Cs2MoS4 (Pnma): theory against experiment

Volume. Calculations give 32.71 Å³/atom with r²SCAN+rVV10 and 34.32 Å³/atom with r2SCAN. In the lab it is 33.24 Å³/atom (diffraction).